Computed values

Calculations on orthorhombic FeCo$_{2}$Pt (Pmm2) with LDA (VWN) yield a N(E) within ~0.2 eV of E$_{F}$ of 0.978 states/eV per atom, a mean Fermi speed of 2.524 10⁵ m/s, a DOS spin polarization near E$_{F}$ of -45.32 % and a maximum local spin moment of 2.666 Bohr magnetons.
With PBEsol, we obtain for cubic NiCr$_{2}$O$_{4}$ (Fd$\bar{3}$m) (-0.75% strain applied along the [001] axis) a volumetric mass density of 5.431 g/cm3, a mean NN distance of 1.949 Å, a minimum distance from Cr to its nearest neighbors of 1.960 Å, a maximum first-shell Cr–neighbour separation r$_{max}$ of 1.964 Å and an average Poisson strain of 0.328 %. Experiment gives unstrained NiCr2O4 (spinel, Fd-3m) a density of 5.27 g/cm³.
With LDA, we obtain for a 2D form of CdF$_{2}$ a CBM depth below vacuum of 5.3 eV.
With PBE, we obtain for CuAu-ordered GaAlN$_{2}$ (P$\bar{4}$m2) an elastic tensor component C$_{33}$ of 263.4 GPa, an elastic tensor component C$_{44}$ of 158.9 GPa, a ν (Hill average) of 0.247, an empirically estimated Vickers hardness of 16.73 GPa, a polycrystalline P-wave velocity of 8.450 km s⁻¹ and an aggregate shear-wave velocity V$_{S}$ of 4.895 km s⁻¹.
Calculations on tetragonal Ba$_{2}$TiRuO$_{6}$ (P4/mmm) (at 6 GPa) with PBE yield a cell parameter a of 3.975 Å, a lattice parameter c of 8.020 Å, a volumetric mass density of 6.809 g/cm3, a mean NN distance of 2.148 Å, a minimum distance from Ba to its nearest neighbors of 2.811 Å and a maximum first-shell Ba–neighbour separation r$_{max}$ of 2.833 Å.
With PET-OMat-S (machine-learned potential), we obtain for hexagonal SnGe (P6$_{3}$mc) (-0.8% strain applied along the [11$\bar{2}$0] axis) (remark: without LO-TO splitting) a maximum zone-center phonon frequency (no LO-TO splitting) of 221 cm^-1.
Calculations on orthorhombic Ag$_{2}$ClBr (Imma) (under biaxial strain of +3.6% in the (001) plane) with PET-MAD-S 1.6 (machine-learned potential) yield a V/N of 23 Å³ per atom.
Calculations on monoclinic W$_{3}$MoGe$_{3}$Si$_{5}$ (Cm) (-0.8% strain applied along the [001] axis) with PBE yield a cell parameter a of 8.033 Å, a unit cell dimension b of 4.630 Å, a lattice parameter c of 9.189 Å, a volumetric mass density of 9.774 g/cm3, a mean NN distance of 2.616 Å and a minimum distance from W to its nearest neighbors of 2.593 Å.
Calculations on trigonal HfZrS$_{3}$Se (P3m1) (-1% strain applied along the [0001] axis) with HSE06@PBE yield a calculated min. direct gap of 2.295 eV.
Calculations on tetragonal Sc$_{2}$MnFeSi$_{2}$ (P$\bar{4}$m2) with PBEsol yield a V/N of 15 Å³ per atom.
Calculations on tetragonal HfSc$_{2}$Fe (P4/mmm) with r2SCAN yield a N(E) within ~0.2 eV of E$_{F}$ of 0.915 states/eV per atom and a mean Fermi speed of 2.870 10⁵ m/s.
With PBE, we obtain for a 2D form of InB$_{2}$N$_{3}$ (uniaxial strain of +1.5% in the sheet plane, transverse to the shortest primitive vector) a CBM depth below vacuum of 2.1 eV.
Calculations on NaBaLaTeO6 (F-43m) with SevenNet-l3i5 (machine-learned potential) yield a V/N of 14 Å³ per atom.
With PET-OMat-S (machine-learned potential), we obtain for tetragonal WP (I4$_{1}$md) an elastic tensor component C$_{44}$ of 97.85 GPa, a ν (Hill average) of 0.295, a polycrystalline P-wave velocity of 5.536 km s⁻¹, an aggregate shear-wave velocity V$_{S}$ of 2.984 km s⁻¹ and a Debye temperature from elastic wave velocities of 405.0 K. Experimentally, WP (Pnma) has a Debye temperature of 472 K (single crystal, calorimetric, low-temperature specific heat).
With LDA, we obtain for hexagonal PbS (P6$_{3}$/mmc) (NiAs-type input structure) a Hill shear modulus of 27.29 GPa, a VRH Young's modulus of 71.41 GPa, an energy difference ΔE vs. the rock salt (B1) structure of 68.31 meV per atom, a ν (Hill average) of 0.308, a polycrystalline P-wave velocity of 3.530 km s⁻¹ and an aggregate shear-wave velocity V$_{S}$ of 1.859 km s⁻¹. As measured, PbS (Fm-3m) has a Young's modulus of 70.2 GPa (300 K, from measured sound speeds, ultrasonic pulse-echo) and a transverse speed of sound of 1900 m/s (300 K, ultrasonic pulse-echo). As measured, PbS (galena, Fm-3m) has a shear modulus of 31.9 GPa (298 K, isotropic average), a Poisson's ratio of 0.28 (isotropic mean value for mineral) and a longitudinal speed of sound of 3.77 km/s (mean value for mineral).
Calculations on MoRe (P3m1) (at 16 GPa) with optB88-vdW yield a N(E) within ~0.2 eV of E$_{F}$ of 1.101 states/eV per atom and a mean Fermi speed of 3.927 10⁵ m/s.
Calculations on baddeleyite (ZrO$_{2}$) (under biaxial strain of -1.5% in the (010) plane) with LDA yield a V/N of 11 Å³ per atom. As measured, unstrained ZrO2 (P21/c) has a volume of 11.73 Å³/atom (298 K, diffraction).
With EAM (force field), we obtain for rhombohedral Mg$_{2}$AuCu$_{3}$ (R$\bar{3}$m) (under biaxial strain of +0.75% in the (0001) plane) a V/N of 16 Å³ per atom.
With r2SCAN, we obtain for Ni2In-type Cu$_{2}$In a cell parameter a of 4.419 Å, a lattice parameter c of 5.291 Å, a volumetric mass density of 8.978 g/cm3, a mean NN distance of 2.583 Å, a minimum distance from In to its nearest neighbors of 2.551 Å and a maximum first-shell In–neighbour separation r$_{max}$ of 2.874 Å. Experiment gives it a = 4.29 Å (NiAs type, room-temperature phase).
With PBE+D3(BJ), we obtain for monoclinic NiIrCl$_{6}$ (C2) a V/N of 22 Å³ per atom.
Calculations on orthorhombic ScPb$_{2}$TaO$_{6}$ (Amm2) with LDA yield a calculated min. direct gap of 2.821 eV.
With HSE06, we obtain for tetragonal Ce$_{3}$HfO$_{8}$ (P4/mmm) a calculated bandgap energy of 3.5 eV.
Calculations on orthorhombic ScMnCo (Imma) with r2SCAN (remark: not the ground state) yield a N(E) within ~0.2 eV of E$_{F}$ of 0.790 states/eV per atom, a DOS spin polarization near E$_{F}$ of -23.21 % and a maximum local spin moment of 1.875 Bohr magnetons.
With PBE, we obtain for orthorhombic La$_{2}$Fe$_{2}$Zn$_{3}$Sn (Cmcm) a V/N of 21 Å³ per atom.